| crystal | symmetry | system | functional | remark | result | experimental value |
|---|---|---|---|---|---|---|
| Bi2O2Se | I4/mmm, No. 139 | (110)-plane biaxial strain: -0.8% | PBEsol | - | a 3.871 Å; lattice constant c 12.05 Å; ρ_calc 9.726 g/cc; mean distance to the closest neighbouring atom 2.497 Å; shortest Se nearest-neighbour distance 3.233 Å; maximum distance from Se to its first-shell neighbors 3.871 Å | unstrained Bi2O2Se (I4/mmm): a = 3.891, c = 12.21 Å (quoted from Boller 1973) |
| CdSeTeZn | Pmm2, No. 25 | (100)-plane biaxial strain: -1.6% | B3LYP | - | theoretical band-gap energy 1.79 eV | - |
| Li2O7W2 | P-1, No. 2 | (001)-plane biaxial strain: -2% | GLLB-SC | doubtful | directional harmonic mean hole mass ⟨1/mh*⟩⁻¹ 3.999 m0 | - |
| ordered SnTe0.5Se0.5 | P4/mmm, No. 123 | - | rev-vdW-DF2 | - | Voigt–Reuss–Hill shear modulus 27.85 GPa; Young's modulus E in the Hill approximation 69.50 GPa; c11 81.57 GPa; c12 50.30 GPa; c13 5.46 GPa; c33 127.7 GPa | - |
| CoGe4Pt3 | Pm, No. 6 | (001)-plane biaxial strain: +2.25% | r2SCAN | - | theoretical band-gap energy 0.00 eV | - |
| BiCl2PrTe2 | P4mm, No. 99 | uniaxial [110] strain of +1% | PBE+D3 | - | largest single-site spin moment (m_max) 2.223 μB | - |
| BiLiO3 | R-3c, No. 167 | - | PBE0@PBE | - | theoretical band-gap energy 2.38 eV | BiLiO3 (Pccn): optical gap = 1.7 eV (diffuse reflectance) |
| TiVCN | R3m | - | rev-vdW-DF2 | - | density of states N(E) averaged over approximately EF ± 0.2 eV 0.428 states/eV per atom; avg. Fermi velocity vF 4.210 10⁵ m/s | - |
| O2Rh | - | freestanding sheet, biaxial strain ε∥ = -1% | PBEsol | - | WF 6.88 eV | - |
| monoclinic InSe | C2/m | - | PET-OMAD-S+D3(BJ) (machine-learned potential) | without LO-TO splitting | highest-frequency Γ mode without LO–TO splitting 221 1/cm | InSe (gamma (layered), R3m): highest zone-centre phonon = 227 cm⁻¹ (Raman) |
| rutile SnO2 | P42/mnm | -1.6% biaxial strain in the (001) plane | r2SCAN | - | directional harmonic mean hole mass ⟨1/mh*⟩⁻¹ 1.390 m0; total energy per atom referenced to zero strain 6.449 meV atom⁻¹; ⟨σ∥⟩ (tension positive) -5.446 GPa | - |
| OZn | P6_3/mmc, No. 194 | - | r2SCAN+D3(BJ) | - | theoretical minimum direct energy gap 1.087 eV | OZn (hexagonal, P63mc): band gap = 3.35 eV |
| NbO8TaV2 | C2/m, No. 12 | under biaxial strain of +3% in the (100) plane, other dimensions fixed | LDA | doubtful | total energy per atom referenced to zero strain 28.72 meV atom⁻¹ | - |
| S3W | P-42_1m, No. 113 | P = 2 GPa | LDA | - | mean atomic volume 25.2 Å³/atom | - |
| ordered In0.5Al0.5N | Pmc2_1, No. 26 | (001)-plane biaxial strain: +0.8% | PBE | - | maximum distance from Al to its first-shell neighbors 1.956 Å; lattice strain Δd/d0 of the (001) planes -0.469 % | - |
| W2SSeTe2 | P3m1 | +3% biaxial strain in the (0001) plane | LDA | - | total energy per atom referenced to zero strain 24.01 meV atom⁻¹; ⟨σ∥⟩ (tension positive) 5.886 GPa | - |